Simulation summary

crystal  space group  case  theory  remark  result  observed
In6NP4As  P3m1  -  DFT-r2SCAN  -  formation enthalpy -0.22 eV/atom  -
RbLiO  P4/nmm  -  DFT-PBEsol  -  lowest ω_opt(Γ) (< 0 if imaginary) 60.43 cm^-1; κ_l,avg (300 K) 4.041 W/m-K; lattice thermal conductivity perpendicular to the c axis at 300 K 5.937 W/m-K; orientation-averaged phonon thermal conductivity at 300 K for isotopically pure material 4.073 W/m-K  -
GdSeF  P4/nmm  -  DFT-PBEsol  -  average electron effective mass 1.27 mₑ  -
SrCaO4  P2/c  -  SevenNet-0 (machine-learned potential)  -  G_VRH 35.57 GPa; Young's modulus (Voigt–Reuss–Hill average) 93.54 GPa; ω_max(Γ) of the simulation cell 864.6 cm^-1; formation energy referenced to the C2/c phases of SrO2 and CaO2 6.572 meV per atom; ν_H 0.315; isotropic aggregate V_P 5.934 km s⁻¹  -
chalcopyrite AgInS2  I-42d  +3% shear strain between [100] and [001]  DFT-HSE06  -  calculated E_g 1.51 eV  unstrained AgInS2 (chalcopyrite, I-42d): band gap 1.9 eV (298 K, low-temperature form)
ZnGeP2 (zinc germanium phosphide)  P-4m2  -  SevenNet-0 (machine-learned potential)  -  average volume per atom 20.5 Å3/atom  ZnGeP2 (I-42d): volume 20.05 Å³/atom (diffraction)
RbNaS  P4/nmm  uniaxial strain ∥ [001]: -0.5%  DFT-PBEsol  -  mean transverse strain ε_trans 0.176 %  -
Pb2SrS3  P-3m1  -  DFT-r2SCAN  -  average volume per atom 27.1 Å3/atom  -
In2O3 (indium(III) oxide)  Pmma  -  DFT-r2SCAN  doubtful  mean clamped-ion dielectric constant 4.638; long-wavelength index of refraction (isotropic average) 2.154  In2O3 (Ia-3): electronic permittivity 4.08 (single crystal), refractive index 1.958
Mg4Ga4P3N  I4mm  -  PET-OMAD-S (machine-learned potential)  -  average volume per atom 17.6 Å3/atom  -
3C-SiC  F-43m  -  GFN1-xTB (tight binding)  -  calculated E_g 1.93 eV  band gap 2.4 eV (beta)
CaS (calcium sulfide)  P6_3/mmc  -  BEEF-vdW  -  calculated E_g (direct) 2.977 eV  CaS (Fm-3m): smallest direct gap 5.3 eV
CaMgAgLa  F-43m  -  SOGGA  -  calculated E_g 0.00 eV  -
CdGa4As4Te  R3m  -  optB88-vdW  -  formation enthalpy -0.30 eV/atom  -
BaSe3 (barium triselenide)  Cmcm  -  DFT (LDA)  without LO-TO splitting  highest phonon wavenumber at q = 0 (without LO–TO splitting) 271 cm^-1  -
PbZn3SSe3  Pmm2  -  vdW-DF3-opt2  -  formation enthalpy -0.56 eV/atom  -
BaAu2SnSe4  I222  -  DFT-PBEsol  -  lowest ω_opt(Γ) (< 0 if imaginary) 25.48 cm^-1  -
fluorite-type strontium chloride  Fm-3m  uniaxial strain ∥ [110]: -0.8%  HSE06+D3  without LO-TO splitting  highest phonon wavenumber at q = 0 (without LO–TO splitting) 183 cm^-1  -
B19 MoRh  -  -  PBEsol+SOC  -  average volume per atom 14.2 Å3/atom  -
CaPt2B2C  I4/mmm  -  r²SCAN+rVV10  -  average volume per atom 12.8 Å3/atom  -
In2Al3As5  I-4m2  at 1 GPa  MACE-MPA-0+D3(BJ) (machine-learned potential)  -  average volume per atom 24.6 Å3/atom  -
MgLaCu2  Fm-3m  +1.2% biaxial strain in the (111) plane  DFT-PBEsol  -  average DOS within approximately ±0.2 eV of the Fermi level 0.766 states/eV per atom; mean Fermi velocity ⟨v_F⟩ 4.091 10⁵ m/s; half-trace of the in-plane stress tensor (compression negative) 0.573 GPa  -
Mg2NbAg3  P4/mmm  -  MACE-MPA-0 (machine-learned potential)  -  formation enthalpy -0.03 eV/atom  -
Ca2CdSbBi  Cmc2_1  -  r²SCAN+D4  -  hole conductivity effective mass (directional harmonic mean) 0.136 mₑ  -
Sr2Mn3As2O2  I-4m2  -  PBEsol+U  -  average DOS within approximately ±0.2 eV of the Fermi level 0.154 states/eV per atom; spin polarisation near the Fermi level -8.36 %; maximum spin magnetic moment on a single atom 4.507 μB  Sr2Mn3As2O2 (I4/mmm): ordered moment 3.4 μB (for Mn, 4 K, neutron powder diffraction)
NbSiAs  P4/nmm  -  DFT-PBEsol  doubtful  intraband plasma frequency ω_p (E ∥ c) 1.865 eV; product of resistivity and electron mean free path along the c direction 62.83 10⁻¹⁶ Ω m²  -
LaYS2  R3m  -  AM05  -  average DOS within approximately ±0.2 eV of the Fermi level 0.275 states/eV per atom; mean Fermi velocity ⟨v_F⟩ 4.110 10⁵ m/s  -
ScRuGa  Cmcm  -  WC  -  average DOS within approximately ±0.2 eV of the Fermi level 0.356 states/eV per atom  -
ScNi2P2  P-3m1  -  DFT-PBEsol  -  intrinsic resistivity at 300 K 24.6 uOhm cm  -
Ge2C3  C2/m  -  WC  doubtful: it includes the strain energy of another functional's geometry  formation enthalpy 0.95 eV/atom  -
SrPbP  P4/nmm  -  PBEsol+D3(BJ)  -  average DOS within approximately ±0.2 eV of the Fermi level 0.269 states/eV per atom  -
CaAl2S4  I422  -  DFT-r2SCAN  -  lowest ω_opt(Γ) (< 0 if imaginary) 74.52 cm^-1; κ_l,avg (300 K) 3.019 W/m-K; lattice thermal conductivity perpendicular to the c axis at 300 K 1.380 W/m-K; lattice thermal conductivity κ_L along c at 300 K 6.296 W/m-K; orientation-averaged phonon thermal conductivity at 300 K for isotopically pure material 3.039 W/m-K  -